Simulation summary

- Al3Ga3As5Sb (space group P3m1, #156), biaxially strained by -3% in the (10-10) plane: GGA-PBE lattice constant c 19.59 Å, density 4.587 g/cm³, mean distance to the nearest neighbour 2.454 Å, shortest distance from Ga to its first shell of neighbours 2.449 Å, longest distance from Ga to its first shell of neighbours 2.618 Å, strain normal to the (10-10) plane 1.948 %
- NiPtRu2 (space group P4/mmm, #123), uniaxially strained by +1.2% along [100]: GGA-PBEsol lattice constant c 3.797 Å, density 14.38 g/cm³, mean distance to the nearest neighbour 2.633 Å, shortest distance from Pt to its first shell of neighbours 2.633 Å, longest distance from Pt to its first shell of neighbours 2.668 Å, mean transverse strain -0.387 %
- HfSi3C2Ge2 (space group P3m1, #156), pressure: 12 GPa: GGA-PBE (remark: doubtful) lattice constant c 13.48 Å
- GeSi5N8 (space group I-4), +2% biaxial strain in the (110) plane: GGA-PBE lattice constant c 6.716 Å, density 3.730 g/cm³, mean distance to the nearest neighbour 1.770 Å, shortest distance from Si to its first shell of neighbours 1.743 Å, longest distance from Si to its first shell of neighbours 1.799 Å, strain normal to the (110) plane -1.094 %
- Mo2HfN3 (space group P6_3/mmc, #194), biaxially strained by +1% in the (11-20) plane: r²SCAN lattice constant c 17.38 Å, density 10.66 g/cm³, mean distance to the nearest neighbour 2.213 Å, shortest distance from Hf to its first shell of neighbours 2.254 Å, longest distance from Hf to its first shell of neighbours 2.260 Å, strain normal to the (11-20) plane -0.747 %
- Al2YLuO6 (space group R32, #155), biaxially strained by +1.5% in the (10-10) plane: GGA-PBEsol lattice constant c 12.74 Å
- In5P4Sb (space group I-4m2, #119), uniaxially strained by -2% along [100]: GGA-PBEsol lattice constant c 30.30 Å, density 5.070 g/cm³, mean distance to the nearest neighbour 2.572 Å, shortest distance from Sb to its first shell of neighbours 2.751 Å, longest distance from Sb to its first shell of neighbours 2.755 Å, mean transverse strain 0.582 %
- MnFe2Co (space group R-3m), -1% uniaxial strain along [11-20]: GGA-PBE (remark: doubtful) lattice constant c 24.48 Å, density 8.574 g/cm³, mean distance to the nearest neighbour 2.469 Å, shortest distance from Co to its first shell of neighbours 2.469 Å, longest distance from Co to its first shell of neighbours 2.503 Å, mean transverse strain 0.255 %
- HfV2H4 (space group I41/a), +2% biaxial strain in the (100) plane: GGA-PBE lattice constant c 7.988 Å, density 8.066 g/cm³, mean distance to the nearest neighbour 1.844 Å, shortest distance from Hf to its first shell of neighbours 2.049 Å, longest distance from Hf to its first shell of neighbours 2.056 Å, strain normal to the (100) plane -2.016 %
- InGaAl2Se6 (space group P-3m1), +3% biaxial strain in the (10-10) plane: PBE+D3(BJ) lattice constant c 18.88 Å, density 4.864 g/cm³, mean distance to the nearest neighbour 2.523 Å, shortest distance from Al to its first shell of neighbours 2.383 Å, longest distance from Al to its first shell of neighbours 2.464 Å, strain normal to the (10-10) plane -2.678 %
- KNiP3O9 (space group R3), +1.5% biaxial strain in the (11-20) plane: GGA-PBE lattice constant c 7.192 Å, density 2.551 g/cm³, mean distance to the nearest neighbour 1.662 Å, shortest distance from P to its first shell of neighbours 1.501 Å, longest distance from P to its first shell of neighbours 1.639 Å, strain normal to the (11-20) plane -0.670 % [measured: unstrained KNiP3O9 (R3): a = 10.09, c = 6.975 Å]
- In4NAs3 (space group R3m, #160), biaxially strained by -2.4% in the (10-10) plane: DFT-LDA lattice constant c 39.34 Å, density 6.167 g/cm³, mean distance to the nearest neighbour 2.407 Å, shortest distance from N to its first shell of neighbours 2.124 Å, longest distance from N to its first shell of neighbours 2.508 Å, strain normal to the (10-10) plane 2.678 %
- Li4AgCl5 (space group R-3m), +1% uniaxial strain along [11-20]: GGA-PBE lattice constant c 45.96 Å, density 2.855 g/cm³, mean distance to the nearest neighbour 2.596 Å, shortest distance from Li to its first shell of neighbours 2.571 Å, longest distance from Li to its first shell of neighbours 2.607 Å, mean transverse strain -0.268 %
- Li2MgPb (space group P63/mmc), +1.2% biaxial strain in the (10-10) plane: GGA-PBEsol lattice constant c 8.746 Å, density 4.518 g/cm³, mean distance to the nearest neighbour 2.853 Å, shortest distance from Pb to its first shell of neighbours 2.809 Å, longest distance from Pb to its first shell of neighbours 3.201 Å, strain normal to the (10-10) plane -0.379 %
- SnPbSe2 (space group P4mm, #99): rev-vdW-DF2 (remark: doubtful) lattice constant c 4.087 Å
- MgO (space group P4/mmm, #123): rVV10 (remark: doubtful) lattice constant c 3.965 Å
- NbTaN2 (space group P-6m2, #187), uniaxially strained by +3% along [11-20]: GGA-PBEsol lattice constant c 11.41 Å, density 11.58 g/cm³, mean distance to the nearest neighbour 2.203 Å, shortest distance from Ta to its first shell of neighbours 2.199 Å, longest distance from Ta to its first shell of neighbours 2.238 Å, mean transverse strain -0.655 %
- YBiO2Te (space group I4mm, #107), uniaxially strained by +2.4% along [100]: PBE+D3(BJ) lattice constant c 12.38 Å, density 7.766 g/cm³, mean distance to the nearest neighbour 2.497 Å, shortest distance from Te to its first shell of neighbours 3.392 Å, longest distance from Te to its first shell of neighbours 4.293 Å, mean transverse strain -0.648 %
- shandite-type Sn2Co3S2, biaxially strained by +3% in the (10-10) plane: GGA-PBE lattice constant c 13.56 Å, density 6.941 g/cm³, mean distance to the nearest neighbour 2.322 Å, shortest distance from Sn to its first shell of neighbours 2.670 Å, longest distance from Sn to its first shell of neighbours 3.005 Å, strain normal to the (10-10) plane -2.238 % [measured: unstrained Sn2Co3S2 (rhombohedral, R-3m): density 7.29 g/cm³ (123 K, calculated from X-ray cell); unstrained Sn2Co3S2 (shandite, R-3m): a = 5.368, c = 13.183 Å (single crystal, hexagonal setting, diffraction)]
- CuHFCl (space group R3m), -1% biaxial strain in the (0001) plane: PBE+D3(BJ) (remark: doubtful) lattice constant c 16.33 Å
- La2ScAlO6 (space group I4/m), +1% uniaxial strain along [100]: GGA-PBEsol lattice constant c 7.834 Å, density 6.214 g/cm³, mean distance to the nearest neighbour 2.030 Å, shortest distance from O to its first shell of neighbours 1.878 Å, longest distance from O to its first shell of neighbours 2.079 Å, mean transverse strain -0.240 %
- NbBiLi2O6 (space group R3, #146), biaxially strained by +1% in the (10-10) plane: GGA-PBE lattice constant c 14.31 Å, density 5.912 g/cm³, mean distance to the nearest neighbour 1.989 Å, shortest distance from Li to its first shell of neighbours 1.991 Å, longest distance from Li to its first shell of neighbours 2.299 Å, strain normal to the (10-10) plane -0.603 %
- InCo2Zr2 (space group P4/mbm, #127), uniaxially strained by +1.5% along [100]: GGA-PBEsol lattice constant c 3.242 Å, density 8.364 g/cm³, mean distance to the nearest neighbour 2.637 Å, shortest distance from Zr to its first shell of neighbours 2.631 Å, longest distance from Zr to its first shell of neighbours 2.691 Å, mean transverse strain -0.530 % [measured: unstrained InCo2Zr2 (P4/mbm): a = 7.205, c = 3.316 Å (powder, X-ray diffraction)]
- tetradymite-type Sb2SeTe2, uniaxially strained by -1.5% along [11-20]: PBE+D3(BJ) lattice constant c 29.49 Å, density 6.499 g/cm³, mean distance to the nearest neighbour 2.979 Å, shortest distance from Te to its first shell of neighbours 2.977 Å, longest distance from Te to its first shell of neighbours 2.986 Å, mean transverse strain 0.488 % [measured: unstrained Sb2SeTe2 (tetradymite type, R-3m): a = 4.188, c = 29.937 Å]